DFT results

Compound & Symmetry & System & experiment & Theory & Remark & Result \\
\hline
Ba2AsTaO6 & Fm-3m & - & - & MACE-MPA-0 (machine-learned potential) & - & Voigt–Reuss–Hill shear modulus 60.68 GPa; Hill-averaged Young's modulus 159.1 GPa; elastic stiffness coefficient c$_{11}$ 203.6 GPa; elastic stiffness coefficient c$_{12}$ 108.9 GPa; elastic stiffness coefficient c$_{44}$ 71.66 GPa; Poisson's ratio from the Hill-averaged bulk and shear moduli 0.311 \\
InS & - & freestanding sheet, uniaxial ε = +4.5% along the shortest lattice translation & - & GGA-PBEsol & without LO-TO splitting & highest-frequency Γ mode without LO–TO splitting 281 cm^-1 \\
Zn$_{2}$SSe & P$\bar{4}$m2, #115 & - & - & GGA-PBE & - & frequency of the lowest Γ-point optical mode (negative values denote imaginary frequencies) 79.26 cm^-1 \\
Nb$_{2}$ZrHfN$_{4}$ & Pmm2, #25 & -1% (001) biaxial strain & - & r2SCAN+rVV10 & - & electronic density of states near the Fermi level (within about 0.2 eV) 0.413 states/eV per atom \\
Na2TaNbO6 & C2 & - & - & r2SCAN meta-GGA & - & E$_{form}$ -2.80 eV atom⁻¹ \\
rock-salt CaS & - & - & band gap = 4.43 eV (NaCl type, single crystal, 2 K, indirect, X conduction band to Γ valence band) & GGA-PBE & - & computed bandgap energy 2.38 eV \\
CaPtF6 & R-3 & - & density = 4.86 g/cm³ (LiSbF6 type, powder), a = 5.24, c = 14.78 Å (diffraction) & GGA-PBE & - & mass per unit volume 4.442 g cm⁻³; avg. NN distance r$_{NN}$ 2.001 Å; c 14.72 Å; average distance from the Ca site to its 6 nearest neighbors 2.281 Å \\
GaScSi$_{2}$O$_{7}$ & C2, #5 & - & - & DFT-LDA & - & computed bandgap energy 4.09 eV \\
GeSi$_{2}$O$_{6}$ & C222, #21 & at 3 GPa & - & GGA-PBEsol & - & mean atomic volume 14.5 A^3/atom \\
Zn$_{4}$S$_{2}$SeTe & R3m, #160 & - & - & Stillinger-Weber (force field) & - & elastic stiffness coefficient c$_{44}$ 28.60 GPa \\
Sn$_{2}$LaKO$_{6}$ & P4/mmm, #123 & +1.6% (100) biaxial strain & - & GGA-PBEsol & - & c 8.307 Å; mass per unit volume 6.196 g cm⁻³; avg. NN distance r$_{NN}$ 2.201 Å; minimum first-shell distance around La 2.686 Å; distance from La to its farthest first-shell neighbor 2.873 Å; lattice strain perpendicular to the (100) planes -0.882 % \\
AgCo$_{2}$Ir & P3m1, #156 & - & - & PET-OMat-S (machine-learned potential) & - & incompressibility 177 GPa \\
NbTaO$_{4}$ & Cmmm, #65 & at 9 GPa & - & r2SCAN+rVV10 & - & electronic density of states near the Fermi level (within about 0.2 eV) 0.412 states/eV per atom \\
VTiGeSi3 & C2 & - & - & PET-MAD-S 1.6 (machine-learned potential) & - & E$_{form}$ -0.40 eV atom⁻¹ \\
MoSeTe & P63mc & - & - & r2SCAN+rVV10 & - & mean atomic volume 23.0 A^3/atom \\
Sc$_{2}$Y$_{2}$La$_{2}$O$_{9}$ & P3m1, #156 & - & - & r2SCAN meta-GGA & doubtful & hole eff. mass (directional harmonic avg.) 5.427 m₀ \\
Al$_{2}$Sc$_{2}$YN$_{5}$ & R$\bar{3}$m, #166 & - & - & r2SCAN meta-GGA & - & computed direct band gap 1.839 eV \\
ScAsSe$_{2}$Te & - & freestanding sheet, constrained to the ScSbSe$_{2}$Te lattice & - & GGA-PBEsol & - & avg. NN distance r$_{NN}$ 2.731 Å; z$_{max}$ − z$_{min}$ of the atomic positions 6.184 Å; average distance from the As site to its 6 nearest neighbors 2.821 Å \\
InSc3O6 & Pm & at 2 GPa & - & GLLB-SC & doubtful & hole eff. mass (directional harmonic avg.) 1.627 m₀ \\
TiAl$_{2}$SrO$_{6}$ & P4/mmm, #123 & constrained to the SrAl$_{2}$HfO$_{6}$ lattice & - & GGA-PBEsol & - & avg. NN distance r$_{NN}$ 1.968 Å; average distance from the Ti site to its 12 nearest neighbors 2.480 Å \\
Mn$_{2}$LaKO$_{6}$ & P4/mmm, #123 & (001)-layered antiferromagnetic order & - & GGA-PBE & - & net magnetization 0.00 Bohr magnetons per atom \\
AgInAsCl & P3m1 & -2% biaxial strain in the (0001) plane & - & HSE06@PBE & - & computed direct band gap 0.973 eV \\
Bi$_{2}$AgRbO$_{4}$ & C2, #5 & - & - & GGA-PBE & - & computed bandgap energy 2.05 eV \\
SnAlSrH & P3m1, #156 & - & - & r2SCAN meta-GGA & - & hole eff. mass (directional harmonic avg.) 0.192 m₀; Voigt–Reuss–Hill shear modulus 34.41 GPa; Hill-averaged Young's modulus 82.20 GPa; elastic stiffness coefficient c$_{11}$ 118.7 GPa; elastic stiffness coefficient c$_{12}$ 31.27 GPa \\
GeSiCSn & Pmm2 & - & - & GGA-PBE & - & mean atomic volume 18.7 A^3/atom \\
MoTa$_{3}$ & P4/mmm, #123 & - & - & GGA-PBE & - & computed bandgap energy 0.00 eV \\
NiPtFe$_{2}$ & Pmmm, #47 & +1.5% (010) biaxial strain & - & DFT-LDA & - & net magnetization 1.60 Bohr magnetons per atom \\
CdHg4S5 & I-4m2 & - & - & GGA-PBE & - & mean atomic volume 26.8 A^3/atom \\
Pb$_{5}$SSe$_{2}$Te$_{2}$ & R3m, #160 & - & - & GGA-PBE & - & computed bandgap energy 0.43 eV \\
NaPt2S3 & R-3m & - & - & MACE-MPA-0 (machine-learned potential) & - & mean atomic volume 21.0 A^3/atom \\
SnPbSTe & R3m, #160 & +1.2% (11$\bar{2}$0) biaxial strain & - & PET-OMat-S (machine-learned potential) & - & E(ε) − E(0) 1.360 meV atom⁻¹; mean in-plane stress σ$_{∥}$ (positive = tensile) 0.586 GPa \\
W$_{2}$VLiO$_{9}$ & P$\bar{3}$m1, #164 & - & - & r2SCAN meta-GGA & - & net magnetization 0.00 Bohr magnetons per atom \\